CsAgO2 [Pmmm, No. 47]
functional: PBEsol
average volume per atom: 19 Å3/atom

GaAl2NP2 [P3m1, No. 156]
functional: PET-OMAD-S (machine-learned potential)
average volume per atom: 17 Å3/atom

c-trizirconium tetranitride [I-43d, No. 220]
functional: r2SCAN+SOC
average volume per atom: 11 Å3/atom
experiment: volume 10.94 Å³/atom (diffraction)

cubic perovskite cesium cadmium trichloride, (001) in-plane biaxial strain of +4.5%
functional: SevenNet-0+D3(BJ) (machine-learned potential)
average volume per atom: 31 Å3/atom
experiment: unstrained CsCdCl3 (Pm-3m): volume 28.12 Å³/atom (diffraction)

Zr4Sc2C3 [C2/m, No. 12]
functional: PBEsol
average volume per atom: 17 Å3/atom

WGe2 [I4/mmm], +1.5% uniaxial strain along [100]
functional: r2SCAN+SOC
average volume per atom: 15 Å3/atom

Mn3CoNi2 [Pmmm]
functional: MEAM (force field)
remark: not the ground state
average volume per atom: 12 Å3/atom

Ni2Cu [P-3m1, No. 164]
functional: r2SCAN+rVV10
average volume per atom: 11 Å3/atom

NbIr5Al4 [P4/mmm, No. 123]
functional: BEEF-vdW
average volume per atom: 14 Å3/atom

CsKAgAs [Ama2, No. 40]
functional: HSE06
average volume per atom: 35 Å3/atom

AlP (aluminum monophosphide) [P42/mnm, No. 136], (100) in-plane biaxial strain of +1%
functional: BEEF-vdW
average volume per atom: 22 Å3/atom

Nb2Ni [I4/mcm, No. 140], (100) in-plane biaxial strain of +2.4%
functional: PBEsol
average volume per atom: 16 Å3/atom

BaLaS2F [P4/nmm, No. 129], (100) in-plane biaxial strain of +1%
functional: HSE06
average volume per atom: 26 Å3/atom

MgCdSSe [P3m1, No. 156]
functional: PBEsol
average volume per atom: 25 Å3/atom

La2PbSnO6 [R-3]
functional: r²SCAN
average volume per atom: 16 Å3/atom

Pb3CdSe4 [C2/m, No. 12]
functional: SevenNet-0 (machine-learned potential)
average volume per atom: 28 Å3/atom

HfV3P2 [I4mm], -1.5% biaxial strain in the (110) plane
functional: PBEsol
average volume per atom: 13 Å3/atom

Zr2Si [I4/mcm]
functional: r²SCAN
average volume per atom: 19 Å3/atom
experiment: volume 19.39 Å³/atom (diffraction)

hexagonal dilithium peroxide, (11-20) in-plane biaxial strain of -1%
functional: PET-OMat-S+D3(BJ) (machine-learned potential)
average volume per atom: 8 Å3/atom
experiment: unstrained LiO (P63/mmc): volume 8.37 Å³/atom (diffraction)

BaAg2Sn2 [I4/mmm, No. 139]
functional: r2SCAN+SOC
average volume per atom: 27 Å3/atom
experiment: volume 26.26 Å³/atom (diffraction)

Si3C [P3m1, No. 156], P = 9 GPa
functional: r²SCAN
remark: doubtful: the cell's symmetry or starting geometry may have kept it from a lower structure
average volume per atom: 13 Å3/atom

LiCuHgSnS4 [I-4, No. 82]
functional: MACE-MPA-0 (machine-learned potential)
average volume per atom: 23 Å3/atom

Pd9Al2Cd [P-3m1, No. 164]
functional: LDA
average volume per atom: 14 Å3/atom

MnGa [P213, No. 198], P = 10 GPa
functional: r²SCAN
average volume per atom: 13 Å3/atom